First-principles data

compound  space group  system  method  remark  result  measured
Cu4LuLa  P6/mmm  -  r2SCAN meta-GGA  -  mean atomic volume 18.8 A^3/atom  -
Ca2ZnSi2O7  P-421m  -  a hybrid's calculation of manganese's light (HSE06 ΔSCF on r2SCAN+U's structure, scaled to measurement)  -  photon energy of Mn(II) emission 2.37 eV  -
ScLiSb  F-43m  -  r2SCAN meta-GGA  -  ΔHf -0.56 eV atom⁻¹  -
Ni2ZrMg2  I4/mmm  -  r2SCAN meta-GGA  -  mean atomic volume 16.9 A^3/atom  -
HfLaAsTe2  Cmcm  -  a learned potential, on a structure that the potential relaxed and DFT didn't  -  volume after relaxation with a machine-learning interatomic potential instead of DFT 28.04 A^3/atom; ΔEf with both energy and relaxation from an ML potential instead of DFT -1.303 eV atom⁻¹; MLIP energy above competing phases (MLIP-relaxed structure, no DFT relaxation) 149 meV atom⁻¹  -
AlB2-type BaGa2  P6/mmm  -  DFT (PBE)  -  density ρ 5.20 g cm⁻³; energy above the lowest-energy combination of other phases -34 meV atom⁻¹; cohesive energy 2.86 eV atom⁻¹; DOS at EF 0.70 per eV per atom  -
GaN: the GaN(10−10) surface with 2 O and 1 H added, and 1 N removed, structure 38a25d  -  -  r2SCAN meta-GGA  -  energy relative to the starting structure -0.65 eV  -
KNiGe  P4/nmm  -  r2SCAN+rVV10  -  mean atomic volume 22.5 A^3/atom  -
beryllium-doped BAs containing 10 mol% BP, with a dopant concentration of 10^19.78 cm⁻³, after growth in 10^−3 bar of hydrogen at 900 °C and anion share 0.25 followed by annealing at 575 °C  -  -  HSE (25% exact exchange, 33% in cubic BN) defect energies in mass action  in holes, at the solubility limit  log10 of the maximum achievable doping in cm⁻³ 19.00  -
NaBaP  P-62m  -  r2SCAN+rVV10  -  magnetic moment per atom 0.00 μB per atom  -
Eu2BN2Cl  R-3m  -  r2SCAN meta-GGA  -  elongation of the crystal's equilibrium form 1; equilibrium morphology flatness 1.2; average surface energy of the equilibrium crystal shape 0.57 J/m²; energy of formation of a 5 nm nanocrystal -1.593 eV atom⁻¹; sphericity of the Wulff shape 0.89  -
Pa3SnB  Pm-3m  -  r2SCAN+rVV10  the magnetic order is undecided  maximum magnetic moment on an individual atom 0.14 μ_B; saturation magnetization 0.07 T; absolute DOS spin polarization at EF 35 %; energy change from FM to the most stable non-FM ordering 2 meV per magnetic atom  -
Si: the Si(001) surface with 1 C, 1 O and 1 H added, structure e5b9de  -  -  Ours   (PBEsol)  -  energy relative to the starting structure 1.27 eV  -
Mg2BaGe2  I4/mmm  (1 1 2) surface plane  r2SCAN meta-GGA  -  E_vac − EF 3.63 eV  -
Pt3Ni/Re/Ru(0001) at −1.8% strain, 190 °C  -  -  RPBE harmonic vibrations  -  metal–adsorbate stretching frequency of CO adsorbed atop 456 1/cm; C–O stretching frequency of atop CO 2062 1/cm  -
Sc2BaSe4  Pnma  -  HSE06 hybrid DFT  -  calculated bandgap energy 1.75 eV  -
BaSiN2  Cmce  -  HSE06 hybrid DFT  -  calculated Eg^dir 4.30 eV  band gap = 4.1 eV (powder, diffuse reflectance)
BaLi2I4  I422  (1 0 0) surface plane  r2SCAN+rVV10  -  E_vac − E_VBM 6.87 eV  -
Ga2Nb  I41/amd  -  r2SCAN meta-GGA  -  mean atomic volume 16.1 A^3/atom  -
Cu4CsTeSe2  P4/mmm  -  r2SCAN meta-GGA  -  magnetic moment per atom 0.00 μB per atom  -
Se in Al48N48 at +1% strain  -  -  VASP (PBEsol, Makov-Payne)  -  (+1/−1) charge transition level (CTL) depth -0.184 eV; effective U 0.485 eV; optical ionization energy 0.519 eV  -
WC/2.3 nm HfO2/0.5 nm SiO2 gate stack (cap plane: 1 Y, O plane: 2 C)  -  -  VASP (PBE)  -  threshold voltage 0.496 V; log₁₀(J_gate) -6.07 A/cm²; number of channel carriers per unit area 3.17 10¹²/cm²; EWF 4.70 eV  -
HfMo2Ga4  I4/mmm  -  r2SCAN meta-GGA  -  density ρ 9.66 g cm⁻³; energy above the lowest-energy combination of other phases 62 meV atom⁻¹; cohesive energy 4.41 eV atom⁻¹; DOS at EF 0.38 per eV per atom  -
Cu8ScBa  R3m  compare: mixture  DFT-LDA  -  DFT-LDA atomic volume 16.46 A^3/atom; E_f (LDA) -0.001 eV atom⁻¹  -